HSE03 gives KNbS2 (No. 187) a computed E_gap of 1.17 eV. r2SCAN meta-GGA predicts that AlCaOY2 (No. 123) has a phonon resistivity ρ_ph perpendicular to c at T = 300 K of 26.44 μΩ-cm, a c-axis ρ_e-ph at 300 K of 34.30 μΩ-cm, a λ of 0.224 and an electronic mean free path at T = 300 K of 8.763 nm. AM05 predicts that Au2BaMg (No. 166) has a K_0 of 50 GPa. r2SCAN meta-GGA gives Er2GaLa (No. 123) (remark: doubtful) an E_form of -0.38 eV per atom. DFT-LDA predicts that chalcopyrite AgAlSe2 (No. 122) has a volume of 23.8 A^3/atom. Measurements on it find a volume of 23.83 Å³/atom (diffraction). HSE06 hybrid DFT gives FePdPt2 (No. 123) (remark: not the ground state) a computed E_gap of 0.00 eV. r2SCAN meta-GGA predicts that Ga3B2Sb5 (Imm2) has a density of 5.786 g/cm³, a mean nearest-neighbour (NN) spacing of 2.408 Å, a length of lattice vector a of 4.058 Å, a lattice constant b of 20.32 Å, a c lattice constant of 5.844 Å and a first-shell ⟨d⟩ at the Sb site of 2.441 Å. mBEEF predicts that NbNi2Si2 (I4/mmm) has an E_form of -0.56 eV per atom.